Cu2CdPbTe4 (I-42m) | DFT-PBEsol (remark: without LO-TO splitting) | highest Γ-point phonon frequency 178 cm^-1
IrCuMg4 (P4/mmm), on the lattice of IrCuIn4 | OFR2 | density of states within about 0.2 eV of the Fermi energy 0.347 states/eV per atom
rhombohedral ordered Ba₀.₅Sr₀.₅SeO₃ (R-3, rhombohedral), uniaxial strain ∥ [1-100]: +1% | DFT-PBEsol | lowest zone-center optical phonon frequency (negative if imaginary) 75.23 cm^-1 | average ε∞ 3.305 | n_avg (long-wavelength limit, mean over directions) 1.818
cubic OsScNaH₆ (F-43m, cubic), at p = 8 GPa | DFT-HSE06 | average volume per atom 7.9 A^3/atom
orthorhombic CuNiRhHf (Pmmm, orthorhombic) | WC (remark: without LO-TO splitting) | highest Γ-point phonon frequency 250 cm^-1
orthorhombic Pd₃Nb₂ (Immm, orthorhombic), uniaxial strain ∥ [010]: +3% | DFT-r2SCAN | unit cell dimension a 2.765 Å | cell length b 4.117 Å | lattice constant c 14.02 Å | crystallographic density Dx 10.51 g/cm³ | mean nearest-neighbour distance 2.735 Å | shortest Nb–neighbor distance in the first coordination shell 2.727 Å
monoclinic Ag₅YBa₂S₆ (C2/m, monoclinic) | DFT-HSE06 | calculated minimum direct band gap 2.297 eV
CsK2I3 (P-3m1), on the lattice of RbK2I3 | DFT-r2SCAN | static k value 4.7
trigonal PbCsO₆I (P312, trigonal) | mBEEF | CBM effective mass 0.56 m_0
tetragonal ordered Hg₀.₂Zn₀.₈Te (I-4m2, tetragonal), at p = 6 GPa | SevenNet-0 (machine-learned potential) (remark: without LO-TO splitting) | highest Γ-point phonon frequency 197 cm^-1
SrCaPt2Zn (Imm2) | DFT-r2SCAN | average volume per atom 22.1 A^3/atom
NbRu3Si4 (R3) | PBEsol+DMFT | highest long-lived on-site d-electron moment in the paramagnetic (PM) phase 0.158 Bohr magnetons | max. d-shell μ_inst 1.724 Bohr magnetons | effective mass enhancement 1.113
rhombohedral zinc(II) sulfide (R3m, rhombohedral), biaxially strained by +1.5% in the (0001) plane | DFT (LDA) | energy relative to the unstrained structure 4.399 meV atom⁻¹ | ⟨σ∥⟩ (tension positive) 2.468 GPa
monoclinic K₂S₂O₅ (P2₁/m, monoclinic), biaxially strained by -2.25% in the (001) plane | PET-MAD-S 1.6+D3(BJ) (machine-learned potential) | lowest zone-center optical phonon frequency (negative if imaginary) 48.89 cm^-1
rhombohedral hafnium disulphide (R-3m, rhombohedral), at p = 1.5 GPa | optB88-vdW | average volume per atom 21.9 A^3/atom
rhombohedral CuCa (R-3m, rhombohedral) | DFT-r2SCAN | density of states within about 0.2 eV of the Fermi energy 0.551 states/eV per atom | Drude plasma energy ħω_p along the c axis 4.766 eV | directionally averaged resistivity–mean free path product 13.89 10⁻¹⁶ Ω m² | ρ0λ within the basal plane 13.40 10⁻¹⁶ Ω m² | out-of-plane (c-axis) ρλ product 14.97 10⁻¹⁶ Ω m²
hexagonal WTiSe₂Te₂ (P-6m2, hexagonal), using the NbWSe₂Te₂ cell parameters | vdW-DF-cx | density of states within about 0.2 eV of the Fermi energy 0.433 states/eV per atom
hexagonal ordered Si₀.₅Ge₀.₅ (P-6m2, hexagonal) | M06-SX | calculated electronic band gap 0.81 eV; vs experiment: Si0.5Ge0.5 (alloy, amorphous): optical gap = 1.45 eV (film, hydrogenated a-Si,Ge:H, about 50 at.% Ge, glow discharge, Tauc plot)
trigonal InGeO₃ (P-31m, trigonal) | MACE-MPA-0 (machine-learned potential) | elastic constant C44 39.93 GPa | Poisson's ratio (Voigt–Reuss–Hill average) 0.298 | polycrystalline longitudinal sound velocity 5.579 km/s | transverse wave speed cT in a polycrystalline solid 2.990 km/s | Debye temperature ΘD from the average sound velocity 401.6 K
hexagonal AlSc₃C (P6₃/mmc, hexagonal) | WC | density of states within about 0.2 eV of the Fermi energy 0.323 states/eV per atom
tetragonal AgMgP (P4/nmm, tetragonal) | DFT-r2SCAN | crystallographic density Dx 5.128 g/cm³ | mean nearest-neighbour distance 2.613 Å | unit cell dimension a 3.957 Å | lattice constant c 6.746 Å | ⟨dNN⟩ (Ag site, 12-fold coordination) 2.856 Å
trigonal Sn₂HfSSe₅ (P3m1, trigonal) | mBEEF | CBM effective mass 0.44 m_0
orthorhombic ordered Na₂LiP₀.₅Sb₀.₅ (Amm2, orthorhombic) | DFT-PBEsol | formation energy from the elements -0.41 eV per atom
monoclinic ZnPb₃SeTe₃ (Cm, monoclinic) | DFT-PBEsol (remark: doubtful: the k-points may have missed a band edge, or a crossing of bands) | calculated electronic band gap 0.43 eV
A15 niobium stannide (Pm-3n, cubic), uniaxial strain ∥ [001]: -1.6% | DFT-r2SCAN | density of states within about 0.2 eV of the Fermi energy 1.221 states/eV per atom | energy relative to the unstrained structure -0.232 meV atom⁻¹ | σ_uniaxial (tensile > 0) -1.921 GPa
orthorhombic SnAg₂BaS₄ (I222, orthorhombic), uniaxial strain ∥ [010]: -1.2% | DFT-HSE06 | average volume per atom 25.5 A^3/atom; vs experiment: unstrained SnAg2BaS4 (I222): volume = 24.78 Å³/atom (diffraction)
tetragonal AlAuSe₂ (I-42d, tetragonal) | PET-OMAD-S (machine-learned potential) (remark: without LO-TO splitting) | highest Γ-point phonon frequency 337 cm^-1
orthorhombic Ir₃Cu (Cmmm, orthorhombic), uniaxial strain ∥ [100]: -1.2% | PET-OMat-S (machine-learned potential) (remark: without LO-TO splitting) | highest Γ-point phonon frequency 215 cm^-1
monoclinic indium tribromide (C2/m, monoclinic) | r²SCAN+rVV10 | average volume per atom 30.9 A^3/atom; vs experiment: volume = 30.33 Å³/atom (diffraction)
Cr2PtAu5 (I4/mmm) | DFT-PBEsol (remark: without LO-TO splitting) | highest Γ-point phonon frequency 203 cm^-1
Cu2O (Pn-3m), at 4 GPa | DFT-PBEsol | lowest zone-center optical phonon frequency (negative if imaginary) 64.51 cm^-1
BaBi2O6 (P-31m) | mTASK | harmonic mean of the directional hole effective masses 2.025 m_0